First-principles data

1. SiO2 in Ima2, #46, +2.25% equibiaxial strain in (100): PBEsol elastic strain energy 1.507 meV atom⁻¹, half-trace of the in-plane stress tensor (compression negative) 0.604 GPa
2. GaAs in P6_3/mmc, #194: PBEsol atomic volume 19.0 Å^3/atom; vs experiment: GaAs (F-43m): volume 22.59 Å³/atom (diffraction)
3. Al3B5N8 in C2: PBE lattice parameter a 11.45 Å, unit cell dimension b 4.664 Å, c 5.467 Å, density 2.863 g/cc, nearest-neighbor distance averaged over all atoms 1.539 Å, conventional unit-cell parameter β 100.9 degrees
4. L12-ordered AgAu3, +1% equibiaxial strain in (001): r²SCAN atomic volume 17.5 Å^3/atom
5. FeGeSi in Fmmm, #69: PBEsol atomic volume 12.9 Å^3/atom
6. MnPS3 in C2/m, #12: rSCAN largest single-site spin moment (m_max) 4.354 μB; vs experiment: ordered moment 4.43 μB (for Mn, by neutron diffraction)
7. 8H-SiC in P6_3mc, #186, +2% equibiaxial strain in (0001): HSE06@PBE calculated VBM–CBM gap 2.58 eV; vs experiment: unstrained SiC (8H, P63mc): band gap 2.86 eV (indirect, exciton gap)
8. CdCl2 in P-3m1: PET-OMat-S (machine-learned potential) (remark: doubtful: it includes the strain energy of another functional's geometry) E_f -1.26 eV per atom; vs experiment: CdCl2 (C19, R-3m): formation enthalpy -389 kJ/mol, or -1.34 eV/atom (298 K)
9. SrPd2Si2 in I4/mmm, #139: PBEsol atomic volume 18.1 Å^3/atom
10. Sn6O in P-31c, #163: PBE lowest q = 0 optical phonon frequency ν_opt (minus sign if imaginary) -108.5 cm^-1
11. NiSnCl6 in R3, #146: rev-vdW-DF2 E_f -0.97 eV per atom
12. ZnGaAlSe4 in I-4, #82: PET-OMat-S+D3(BJ) (machine-learned potential) elastic tensor component C44 39.02 GPa, Poisson's ratio (Voigt–Reuss–Hill average) 0.239, polycrystalline longitudinal elastic wave velocity vl 4.080 km/s, S-wave velocity of the polycrystalline material 2.388 km/s, Debye temperature (elastic) 274.6 K
13. Ag in Fm-3m: revPBE bulk modulus B 79 GPa; vs experiment: bulk modulus 100.7 GPa (fcc)
14. AlI3, 2D sheet: r²SCAN (remark: without LO-TO splitting) highest optical phonon frequency at Γ 334 cm^-1
15. cubic perovskite CsSrBr3: PBE arithmetic mean of the Voigt and Reuss shear moduli 8.10 GPa, E_Hill 20.92 GPa, elastic tensor component C11 38.85 GPa, elastic tensor component C12 5.70 GPa, elastic tensor component C44 4.79 GPa
16. PtNi3SiGe3 in Pm, #6, -1.6% equibiaxial strain in (001): PBE D(E) averaged from about 0.2 eV below to about 0.2 eV above EF 0.335 states/eV per atom
17. WHfO4 in P-6m2, #187, same cell size and shape as WMoO4: PBE+D3(BJ) calculated VBM–CBM gap 0.00 eV
18. VPBr in P-6m2, #187, same cell size and shape as TaPBr: r²SCAN D(E) averaged from about 0.2 eV below to about 0.2 eV above EF 0.737 states/eV per atom
19. PbSnSSe in Pm: B3PW91 calculated VBM–CBM gap 1.57 eV
20. Ir2Au2Ga3Al3 in Pm, #6, uniaxial strain ε = +0.8% along [001]: LDA calculated VBM–CBM gap 0.00 eV
21. Hf6Zr3Mo4Ni in P6_3/mmc, #194: PBE largest single-site spin moment (m_max) 0.000 μB
22. ZrW2Mo in P2/m, #10: PBE shortest Zr–neighbor distance in the first coordination shell 2.780 Å, maximum first-shell bond length around zirconium 2.842 Å
23. La2ZnTiO6 in R-3, #148, -3% equibiaxial strain in (0001): PBEsol atomic volume 11.7 Å^3/atom; vs experiment: unstrained La2ZnTiO6 (P21/c): volume 12.33 Å³/atom (diffraction)
24. Zr5C2N3 in C2/m, #12, +3.6% shear deformation between [010] and [100]: PBE nearest-neighbor distance averaged over all atoms 2.276 Å, shortest N–neighbor distance in the first coordination shell 2.268 Å, maximum first-shell bond length around nitrogen 2.397 Å